First-principles data

Compound & Space group & Case & Theory & Remark & Result & observed \\
\hline
NaHg$_{2}$GaS$_{4}$ & I$\bar{4}$2m, No. 121 & in the AgHg$_{2}$GaS$_{4}$ lattice & r2SCAN0+SOC & - & calculated direct gap E$_{g}$,dir 2.821 eV & - \\
W$_{3}$Ge$_{2}$Si$_{4}$ & C222, No. 21 & - & LAK & doubtful: the gap is so narrow that the bands may be crossed or inverted & calculated direct gap E$_{g}$,dir 0.710 eV & - \\
Be$_{2}$CdHgSe$_{4}$ & I$\bar{4}$, No. 82 & - & HSE06 hybrid DFT & - & calculated direct gap E$_{g}$,dir 2.231 eV & - \\
YAgS$_{2}$ & P2$_{1}$2$_{1}$2$_{1}$, No. 19 & in the YAgSe$_{2}$ lattice & HSE06 hybrid DFT & doubtful & calculated direct gap E$_{g}$,dir 3.206 eV & - \\
Ge$_{5}$Si$_{3}$ & Pm, No. 6 & +3.6% biaxial strain parallel to (001) & HSE06 hybrid DFT & doubtful & calculated direct gap E$_{g}$,dir 0.537 eV & - \\
PbMgC2O6 & R-3 & - & HSE06 hybrid DFT & - & calculated direct gap E$_{g}$,dir 5.908 eV & - \\
AsP3 & R3 & - & M05 & - & calculated direct gap E$_{g}$,dir 2.914 eV & - \\
La$_{4}$Sc$_{2}$O$_{9}$ & P3m1, No. 156 & - & HSE06 hybrid DFT & - & calculated direct gap E$_{g}$,dir 4.779 eV; hole effective mass (harmonic mean over directions) 4.890 mₑ & - \\
disodium selenate (Na$_{2}$SeO$_{4}$) & I$\bar{4}$2m, No. 121 & - & r2SCAN meta-GGA & - & calculated direct gap E$_{g}$,dir 4.805 eV & - \\
trihafnium tetranitride (Hf$_{3}$N$_{4}$) & R$\bar{3}$m, No. 166 & - & HSE06 hybrid DFT & - & calculated direct gap E$_{g}$,dir 2.534 eV & Hf3N4 (I-43d): band gap 1.8 eV (at an unstated temperature, by x-ray absorption and emission) \\
KScTi$_{2}$O$_{6}$ & Imm2, No. 44 & - & DD-r2SCANH & - & calculated direct gap E$_{g}$,dir 4.261 eV & - \\
cadmium(II) telluride (CdTe) & P3m1, No. 156 & - & PBE0+SOC & - & calculated direct gap E$_{g}$,dir 1.942 eV & CdTe (zincblende, F-43m): band gap 1.4 eV \\
ScInS$_{2}$ & R$\bar{3}$m, No. 166 & - & TM & - & calculated direct gap E$_{g}$,dir 1.360 eV & - \\
Ba$_{2}$Sc$_{2}$O$_{5}$ & P4/mmm, No. 123 & - & DFT-LDA & - & calculated direct gap E$_{g}$,dir 1.484 eV & - \\
SrHfPdAs2 & I-4m2, #119 & on the lattice of SrHfNiAs2 & HISS & - & calculated direct gap E$_{g}$,dir 0.537 eV & - \\
AlVO4 & C2/m & - & evGW0@r2SCAN & - & calculated direct gap E$_{g}$,dir 4.899 eV & - \\